Simulation summary

Cd3Br4Cl2 (P-1)
functional: PET-OMat-S+D3(BJ) (machine-learned potential)
Voigt–Reuss–Hill shear modulus: 8.95 GPa
VRH Young's modulus: 23.19 GPa
Poisson's ratio (Voigt–Reuss–Hill average): 0.296

Mo3S4Se2 (Cm)
functional: PET-MAD-S 1.6+D3(BJ) (machine-learned potential)
Voigt–Reuss–Hill shear modulus: 34.16 GPa
VRH Young's modulus: 82.01 GPa
Poisson's ratio (Voigt–Reuss–Hill average): 0.200

Zr3N4 (I-43d)
functional: r²SCAN
Voigt–Reuss–Hill shear modulus: 24.17 GPa
VRH Young's modulus: 68.17 GPa
elastic stiffness constant C11: 138.3 GPa
elastic stiffness constant C12: 120.7 GPa
elastic stiffness constant C44: 46.18 GPa
Poisson's ratio (Voigt–Reuss–Hill average): 0.410
lab value: Zr3N4 (Pnma): Young's modulus 171.5 GPa (film, mean of five paired hardness and modulus readings)

Zn6Se2STe3 (P31m)
functional: PET-MAD-S 1.6 (machine-learned potential)
Voigt–Reuss–Hill shear modulus: 26.42 GPa
VRH Young's modulus: 68.22 GPa
maximum zone-centre phonon frequency ω_max of the modelled cell: 289.3 1/cm
E_mix (ref. Zn2SeTe and Zn2STe, both P3m1): -1.023 meV per atom

Co3Ag (Pm-3m)
functional: EAM (force field)
Voigt–Reuss–Hill shear modulus: 52.99 GPa
VRH Young's modulus: 143.2 GPa
maximum zone-centre phonon frequency ω_max of the modelled cell: 260.9 1/cm
Poisson's ratio (Voigt–Reuss–Hill average): 0.351
aggregate compressional wave velocity VP: 5.014 km/s
shear sound speed (polycrystalline): 2.404 km/s

Ga2NP (Pmn2_1)
functional: MACE-MPA-0 (machine-learned potential)
Voigt–Reuss–Hill shear modulus: 36.10 GPa
VRH Young's modulus: 91.30 GPa
Poisson's ratio (Voigt–Reuss–Hill average): 0.265
Vickers hardness (empirical model): 5.451 GPa
aggregate compressional wave velocity VP: 4.860 km/s
shear sound speed (polycrystalline): 2.750 km/s

SnGe3S7Se (P3m1)
functional: PET-OMAD-S+D3(BJ) (machine-learned potential)
Voigt–Reuss–Hill shear modulus: 27.01 GPa
VRH Young's modulus: 68.22 GPa
elastic stiffness constant C11: 147.0 GPa
elastic stiffness constant C12: 48.67 GPa
elastic stiffness constant C13: 21.37 GPa
elastic stiffness constant C33: 42.94 GPa

SnPbGeSiO8 (P2)
functional: SevenNet-l3i5 (machine-learned potential)
Voigt–Reuss–Hill shear modulus: 73.92 GPa
VRH Young's modulus: 194.8 GPa
maximum zone-centre phonon frequency ω_max of the modelled cell: 700.6 1/cm
E_mix (ref. SnGe2SiO8 and SnPb2SiO8, both P2): 58.17 meV per atom
Poisson's ratio (Voigt–Reuss–Hill average): 0.318
aggregate compressional wave velocity VP: 6.278 km/s

In3GaSb4 (P-43m)
functional: GGA-PBEsol
remark: doubtful
Voigt–Reuss–Hill shear modulus: 19.07 GPa
VRH Young's modulus: 50.09 GPa
elastic stiffness constant C11: 62.80 GPa
elastic stiffness constant C12: 35.61 GPa
elastic stiffness constant C44: 23.93 GPa
maximum zone-centre phonon frequency ω_max of the modelled cell: 189.1 1/cm

Y2Sc2AlInN6 (C2)
functional: SevenNet-0 (machine-learned potential)
Voigt–Reuss–Hill shear modulus: 80.26 GPa
VRH Young's modulus: 209.0 GPa
maximum zone-centre phonon frequency ω_max of the modelled cell: 630.7 1/cm
E_mix (ref. YScInN3 and YScAlN3, both Imm2): -0.246 meV per atom

In2GaPAs2 (Imm2)
functional: MACE-MPA-0 (machine-learned potential)
Voigt–Reuss–Hill shear modulus: 26.46 GPa
VRH Young's modulus: 69.10 GPa
Poisson's ratio (Voigt–Reuss–Hill average): 0.306
Vickers hardness (empirical model): 3.996 GPa
aggregate compressional wave velocity VP: 4.345 km/s
shear sound speed (polycrystalline): 2.299 km/s

AlInPSb (Cm)
functional: PET-MAD-S 1.6 (machine-learned potential)
Voigt–Reuss–Hill shear modulus: 28.79 GPa
VRH Young's modulus: 74.00 GPa
maximum zone-centre phonon frequency ω_max of the modelled cell: 405.9 1/cm
E_mix (ref. In2PSb and Al2PSb, both Cm): 18.98 meV per atom
Poisson's ratio (Voigt–Reuss–Hill average): 0.285
Vickers hardness (empirical model): 4.348 GPa

Sc2InAl3N6 (P31m)
functional: PET-OMat-S (machine-learned potential)
Voigt–Reuss–Hill shear modulus: 68.97 GPa
VRH Young's modulus: 179.8 GPa
maximum zone-centre phonon frequency ω_max of the modelled cell: 683.7 1/cm
E_mix (ref. InAlN2 and ScAlN2, both P3m1): 3.638 meV per atom
Poisson's ratio (Voigt–Reuss–Hill average): 0.303
aggregate compressional wave velocity VP: 7.823 km/s

Mg6SiGe2 (Immm)
functional: MACE-MPA-0+D3(BJ) (machine-learned potential)
Voigt–Reuss–Hill shear modulus: 36.84 GPa
VRH Young's modulus: 91.35 GPa
Poisson's ratio (Voigt–Reuss–Hill average): 0.240
aggregate compressional wave velocity VP: 6.142 km/s
shear sound speed (polycrystalline): 3.594 km/s
elastic Debye temperature θD: 432.5 K

HfNb2C3 (C2/m)
functional: PET-OMAD-S (machine-learned potential)
Voigt–Reuss–Hill shear modulus: 154.0 GPa
VRH Young's modulus: 386.1 GPa

ordered Sb2S1.5Te1.5 (Cm)
functional: PET-OMat-S+D3(BJ) (machine-learned potential)
Voigt–Reuss–Hill shear modulus: 15.16 GPa
VRH Young's modulus: 38.77 GPa
Poisson's ratio (Voigt–Reuss–Hill average): 0.279